Simulation summary

rSCAN gives CdZnSc₄O₈ in No. 216 a calculated band-gap energy of 3.65 eV. LDA gives LiAuF₄ (lithium tetrafluoroaurate) in No. 140 (remark: without LO-TO splitting) a maximum zone-center phonon frequency (no LO-TO splitting) of 582 1/cm. r2SCAN gives Mn₃FeRu₂Ni₃Ga₃ in No. 44 a volume of 12.4 Å³ per atom. r2SCAN predicts that Hf₃C in No. 71 (on the lattice of Ti3C) (remark: without LO-TO splitting) has a maximum zone-center phonon frequency (no LO-TO splitting) of 809 1/cm. r2SCAN+rVV10 gives HfNb₃Ga₂N₂ in No. 156 an electronic DOS in a window of about ±0.2 eV centered on the Fermi energy of 0.492 states/eV per atom. PBEsol gives Cu5Si in P-62m an electrical resistivity at 300 K of 6.6 uOhm cm. TASK predicts that ZnWS4 in C2/c has a calculated band-gap energy of 0.22 eV. MS-B86bl gives HfTiZnIn in No. 99 (+1.2% biaxial strain in the (001) plane) an electronic DOS in a window of about ±0.2 eV centered on the Fermi energy of 0.975 states/eV per atom, a ⟨v_F⟩ of 2.549 10⁵ m/s, a ΔE vs. the undeformed cell of 1.641 meV atom⁻¹ and a mean in-plane stress (negative in compression) of 1.070 GPa. HSEsol predicts that TiAlTa2C4 in P2/m has a calculated band-gap energy of 0.00 eV. PET-OMAD-S (machine-learned potential) predicts that SrTlAlTeSe₃ in No. 39 has a K_0 of 27 GPa. r2SCAN predicts that NaBaSF in No. 129 has a volume of 22.6 Å³ per atom. HSE06 gives Sn₂HfSiO₈ in No. 65 a calculated E_g (direct) of 4.096 eV. PBEsol gives Cu4As in I4/m (+2.4% uniaxial strain along [110]) (remark: without LO-TO splitting) a maximum zone-center phonon frequency (no LO-TO splitting) of 210 1/cm. LAK gives MgHfPd₂ in No. 225 (+3% biaxial strain in the (111) plane) an electronic DOS in a window of about ±0.2 eV centered on the Fermi energy of 0.545 states/eV per atom, a ⟨v_F⟩ of 6.347 10⁵ m/s, a ΔE vs. the undeformed cell of 18.64 meV atom⁻¹ and a mean in-plane stress (negative in compression) of 5.413 GPa. r2SCAN predicts that Na2TiCl6 in P-3m1 has a lowest zone-center optical phonon frequency (negative if imaginary) of -77.73 1/cm, a ⟨ε_∞⟩ of 3.055 and a directionally averaged long-wavelength refractive index of 1.748. PBEsol gives Mo₃HfCN₃ in No. 99 a calculated band-gap energy of 0.00 eV. HSE06 predicts that TaCu in No. 59 (remark: doubtful: it includes the strain energy of another functional's geometry) has an E_f of 0.11 eV/atom. LDA+SOC gives SrMgMnPt₂ in No. 119 (remark: not the ground state) a net magnetic moment μ of 0.84 Bohr magnetons per atom. r2SCAN+SOC gives La₆Zn₄AlSi in No. 139 an E_f of -0.37 eV/atom. Measurements on unstrained RuGe (B20 cubic, P213) find a band gap of 0.15 eV (ceramic, electrical resistivity). optB88-vdW gives B20 RuGe in No. 198 (+2.25% biaxial strain in the (111) plane, other dimensions held) (remark: doubtful: the gap is so narrow that the bands may be crossed or inverted) a calculated band-gap energy of 0.05 eV. RPA@r2SCAN gives Ta₄Pt in No. 12 an E_f of -0.21 eV/atom. HSE06 gives Co₃TlAl₂ in No. 123 a calculated band-gap energy of 0.00 eV. rev-vdW-DF2 gives SnZrS₂Te₂ in No. 8 a lowest zone-center optical phonon frequency (negative if imaginary) of 30.62 1/cm. SCAN gives NiCuAl2 in P4/mmm (on the lattice of NiPtAl2) an electronic DOS in a window of about ±0.2 eV centered on the Fermi energy of 0.239 states/eV per atom, a ⟨v_F⟩ of 9.460 10⁵ m/s and a maximum atom-resolved spin moment of 0.000 μ_B.